Compound	Symmetry	Method	Result	measured
K₂TaCl₆	#139	r²SCAN+rVV10	average volume per atom 26.2 A^3/atom	K2TaCl6 (Fm-3m): volume 27.72 Å³/atom (293 K, diffraction)
LiMnGaAs₂	#115	r²SCAN	largest site-resolved magnetic moment 4.14 μ_B; net magnetization 0.00 T; energy advantage of parallel spin alignment over the best alternative arrangement -124.1 meV per magnetic atom	-
Na2Li5Cu2Cl11	P-1	r²SCAN	calculated band-gap energy 1.30 eV	-
Na2LiAlF6	P21/c	r²SCAN+rVV10	ρ_calc 3.18 g/cm^3; formation energy with respect to competing phases -7 meV per atom; atomisation energy per atom 4.76 eV atom⁻¹	-